[MACE-MPA-0 (machine-learned potential)] Mn₃AgN (#115) (remark: doubtful): volume per atom = 12.4 A^3/atom [measured: Mn3AgN (Pm-3m): volume 12.99 Å³/atom (diffraction)]
[LDA (VWN)] NiRu (#123): N(E) within ~0.2 eV of E_F = 1.305 states/eV per atom, average v_F = 3.902 10⁵ m/s
[MACE-MPA-0 (machine-learned potential)] HfTaMoSi₆ (#3): bulk modulus K = 216 GPa
[DFT (PBE)] V₂W₃N₅ (#187): volume per atom = 9.7 A^3/atom
[r2SCAN meta-GGA] NbN (#225), under 1.5 GPa: volume per atom = 11.0 A^3/atom [measured: NbN (Fm-3m) at ambient pressure: volume 10.52 Å³/atom (diffraction)]
[HSE06 hybrid DFT] WMoS₂Te₂ (#187), under 2 GPa (remark: doubtful: the step to a band edge, which was taken from another method's bands, may not hold here): computed E_g = 0.24 eV
[r2SCAN meta-GGA] ordered AlP₀.₅As₀.₅ (#160), (0001) plane strained biaxially by -0.5%: volume per atom = 21.6 A^3/atom
[MS2] CdH₂O₂, ultrathin sheet: computed lowest direct bandgap = 2.575 eV
[HSE06@PBE] CdZnW2O8 (P2), at 5 GPa: computed lowest direct bandgap = 4.776 eV
[MACE-MPA-0 (machine-learned potential)] CoNiSi (#216): volume per atom = 13.1 A^3/atom
[DFT-LDA] K₂TaNbO₆ (#5) (remark: doubtful: it includes the strain energy of another functional's geometry): E_form = -2.84 eV per atom
[Stillinger-Weber (force field)] CdZnSSe (#25), biaxially strained by +2.25% in the (100) plane, cell otherwise fixed: lowest zone-center optical phonon frequency (negative if imaginary) = 125.0 cm⁻¹
[PBE+U] SrMnGaF₇ (#5): total magnetic moment per atom = 0.00 μB per atom
[GLLB-SC] K₂HfF₆ (#225): computed lowest direct bandgap = 12.42 eV
[GFN1-xTB (tight binding)] ordered Ge₀.₅Si₂.₅N₄ (#6), (001) plane strained biaxially by -1.2%: harmonic mean of the directional hole effective masses = 1.878 m₀, strain-induced change in total energy = 3.379 meV per atom, mean biaxial stress (tension positive) = -3.940 GPa
[PBEsol+D3(BJ)] SbSeI (#62): computed E_g = 1.26 eV [measured: optical gap 1.63 eV (optical absorption)]
[WC] CoPt (#194), ferromagnetic (0001) planes stacked antiferromagnetically: total magnetic moment per atom = 0.00 μB per atom [measured: CoPt (tetragonal, P4/mmm): saturation moment per atom 1.18 μB (low temperature)]
[PET-OMAD-S (machine-learned potential)] ZnGeN₂ (#160): C44 = 68.29 GPa
[DFT (PBE)] rock-salt ScBi (#225): bulk modulus K = 59 GPa
[DFT (PBE)] FeAl (Pm-3m), -0.8% biaxial strain in the (001) plane: total magnetic moment per atom = 0.35 μB per atom
[DFT (PBEsol)] ordered In₀.₅Ga₀.₅Sb (#156): D_calc = 5.628 g/cm³, average nearest-neighbor distance = 2.698 Å, unit-cell edge length a = 4.453 Å, unit-cell parameter c = 7.355 Å, average nearest-neighbor distance at the 4-coordinate In site = 2.788 Å
[DFT (PBE)] LuGaO₃ (#161): G_Hill = 64.10 GPa, Hill-averaged Young's modulus = 166.6 GPa, C11 = 281.6 GPa, C12 = 143.9 GPa, C13 = 75.82 GPa
[RPBE] rock-salt RbI (#225): m_e* = 0.39 m₀ [measured: electron mass 0.72 m_e (polaron mass, low temperature, cyclotron resonance)]
[DFT (PBE)] Sn3S2Se (P-3m1): D_calc = 5.331 g/cm³, average nearest-neighbor distance = 2.946 Å, unit-cell edge length a = 4.185 Å, unit-cell parameter c = 10.25 Å, average nearest-neighbor distance at the 6-coordinate Sn site = 2.960 Å
[DFT (PBE)] MnCo2GaC (P4/mmm): volume per atom = 10.7 A^3/atom
[DFT (PBE)] cubic SrZrO₃ (#221): lowest zone-center optical phonon frequency (negative if imaginary) = -74.21 cm⁻¹, average high-frequency dielectric constant = 4.561, long-wavelength index of refraction (isotropic average) = 2.136, birefringence n_∥ − n_⊥ relative to the optic axis = 0.000
[PET-OMat-S (machine-learned potential)] RhCo₂Ni (#25): G_Hill = 91.48 GPa, Hill-averaged Young's modulus = 229.3 GPa, ν_H = 0.253, longitudinal wave velocity of the polycrystalline aggregate = 5.307 km/s, polycrystalline transverse sound velocity = 3.051 km/s, elastic Debye temperature θ_D = 443.0 K
[rVV10] TeMoO₆, ultrathin sheet (remark: doubtful): electron affinity χ = 8.08 eV
[DFT (PBEsol)] ordered Sn₀.₅Si₀.₅C (#156): C13 = 63.96 GPa, C33 = 415.1 GPa, C44 = 94.80 GPa
[PBE+D3(BJ)] ordered AlSe₀.₅S₀.₅ (#156), (0001) plane strained biaxially by +1.5%: m_e* = 0.50 m₀
[r2SCAN+D3(BJ)] W₂SSe₂Te (#156), P3m1 configuration, 5% heteroatomic pairs: volume per atom = 20.9 A^3/atom
[PET-OMat-S (machine-learned potential)] zinc-blende InSb, (111) plane strained biaxially by -2%: strain-induced change in total energy = 7.662 meV per atom, mean biaxial stress (tension positive) = -1.725 GPa